| compound | space group | system | experiment | theory | remark | result |
|---|---|---|---|---|---|---|
| rhombohedral YZnGaO$_4$ | #160 | - | - | PBE | without LO-TO splitting | highest optical phonon frequency at Γ 638 cm⁻¹ |
| orthorhombic Ga$_3$As$_2$Sb | #44 | - | - | r2SCAN | - | atomic volume 24.7 A^3/atom |
| Zr2TiC | P63/mmc | +0.8% biaxial strain in the (0001) plane | - | PBEsol | - | calculated electronic band gap 0.00 eV |
| tetragonal Fe$_3$Co$_2$Ni | #123 | +2% [001] uniaxial strain | - | LDA | - | magnetic moment 1.96 Bohr magnetons per atom |
| trigonal MgZnO$_2$ | #156 | - | - | WC | - | G$_{VRH}$ 36.15 GPa; Young's modulus (Voigt–Reuss–Hill average) 99.30 GPa; structural energy difference relative to the Pmn21 form -33.70 meV per atom |
| cubic Ac$_2$ZnSn | #225 | +1% (001) biaxial strain | - | r2SCAN | without LO-TO splitting | highest optical phonon frequency at Γ 109 cm⁻¹ |
| orthorhombic SnSiO$_4$ | #65 | +3% (001) biaxial strain | - | CHGNet 0.3.0 (machine-learned potential) | without LO-TO splitting | highest optical phonon frequency at Γ 770 cm⁻¹ |
| Cu4GaVO8 | I-4m2 | - | - | LDA | doubtful: it includes the strain energy of another functional's geometry | enthalpy of formation -1.39 eV/atom |
| ThCr2Si2-type BaRu$_2$As$_2$ | - | -1.5% (001) biaxial strain | unstrained BaRu2As2 (I4/mmm): band gap = 0 eV (a metal, no gap) | PBEsol | - | calculated electronic band gap 0.00 eV |
| D019 Ti$_3$Al | - | - | a = 5.782, c = 4.629 Å (α2, D0_19), density = 4.3 g/cm³ (stoichiometric binary) | PBEsol | - | a-axis lattice constant 5.682 angstrom; c 4.605 angstrom; crystal density 4.401 g/cm3; mean NN distance 2.796 angstrom |
| ilmenite-type ZnGeO$_3$ | - | -0.5% (10-10) biaxial strain | - | HSE06@PBE | - | calculated electronic band gap 3.91 eV |
| orthorhombic MgCl$_2$ | #51 | - | - | PBE+D3(BJ) | - | bulk modulus B$_0$ 21 GPa |
| brookite (TiO$_2$) | - | -1.5% [010] uniaxial strain | unstrained TiO2 (brookite, Pbca): band gap = 3.2 eV (approximate) | PBE+U | - | calculated electronic band gap 2.65 eV |
| Mo2STe3 | Imm2 | +1% biaxial strain in the (010) plane | - | optB88-vdW | - | atomic volume 25.8 A^3/atom |
| WC-type HfS | - | - | - | PBEsol | - | atomic volume 16.6 A^3/atom |
| PdCoO$_2$ delafossite | - | - | - | PBE | doubtful | density of states N(E) averaged over approximately E$_F$ ± 0.2 eV 0.172 states/eV per atom |
| monoclinic Pd$_3$NiGeSi$_3$ | #6 | - | - | PBEsol | - | density of states N(E) averaged over approximately E$_F$ ± 0.2 eV 0.274 states/eV per atom |
| fluorite-type CoSi2 | Fm-3m | - | density = 4.9 g/cm³ (300 K), a = 5.35 Å (C1) | PBE | - | crystal density 4.971 g/cm3; mean NN distance 2.320 angstrom; a-axis lattice constant 5.358 angstrom; average Co-site bond length (8 nearest neighbors) 2.320 angstrom |
| cubic K2SnBr6 | Fm-3m | on the lattice of K2SeBr6 | - | HSE06@PBE | - | calculated direct gap E$_g$,dir 2.105 eV |
| tetragonal Ge$_5$SeTe$_4$ | #139 | - | - | PET-OMAD-S (machine-learned potential) | - | atomic volume 24.9 A^3/atom |
| monoclinic Ge$_3$TiO$_8$ | #10 | - | - | PBEsol | - | orientationally averaged effective hole mass (harmonic average) 1.464 m_0 |
| orthorhombic ScPb$_2$TaO$_6$ | #38 | +4.5% (100) biaxial strain | - | PBE | - | calculated direct gap E$_g$,dir 2.782 eV |
| orthorhombic In$_2$Ga$_2$AlP$_5$ | #22 | - | - | PET-OMat-S+D3(BJ) (machine-learned potential) | - | energy relative to the Imm2 ordering -2.730 meV per atom |
| orthorhombic In$_4$PAs$_3$ | #35 | (100) biaxial strain, ε$_∥$ = +3.6%, ε$_⊥$ = 0 | - | PBE | - | total energy per atom referenced to zero strain 25.69 meV per atom; mean in-plane stress (negative in compression) 3.690 GPa |
| orthorhombic YGaAlN$_3$ | #44 | - | - | RPBE | - | orientationally averaged effective hole mass (harmonic average) 0.408 m_0 |
| trigonal Si$_6$O | #163 | - | - | PBEsol | - | atomic volume 13.0 A^3/atom |
| TiS$_2$ | - | 2D form | - | r2SCAN+SOC | - | calculated electronic band gap 0.31 eV |
| orthorhombic TiSn$_3$O$_8$ | #42 | at 3 gigapascals | - | PBEsol | - | calculated direct gap E$_g$,dir 2.759 eV |
| tetragonal BaSrTi$_2$O$_6$ | #123 | +1% [001] uniaxial strain | BaSrTi2O6 (alloy, Pm-3m): smallest direct gap = 3.96 eV (film, optical transmittance) | PBEsol | - | calculated direct gap E$_g$,dir 2.026 eV |
| Sc2AlN3 | P-3m1 | - | - | MACE-MPA-0 (machine-learned potential) | - | G$_{VRH}$ 142.6 GPa; Young's modulus (Voigt–Reuss–Hill average) 350.1 GPa; C11 421.9 GPa; C12 131.4 GPa; C13 86.74 GPa; C33 471.2 GPa |
| triclinic Mg$_2$Zn$_2$S$_2$SeTe | #1 | -1% (001) biaxial strain | - | PET-OMat-S (machine-learned potential) | - | atomic volume 24.6 A^3/atom |
| orthorhombic Sn$_2$ZrTiO$_6$ | #25 | - | - | MACE-MPA-0 (machine-learned potential) | doubtful: it relaxed to a cell whose proportions differ from the given one's by over 8% | atomic volume 15.0 A^3/atom |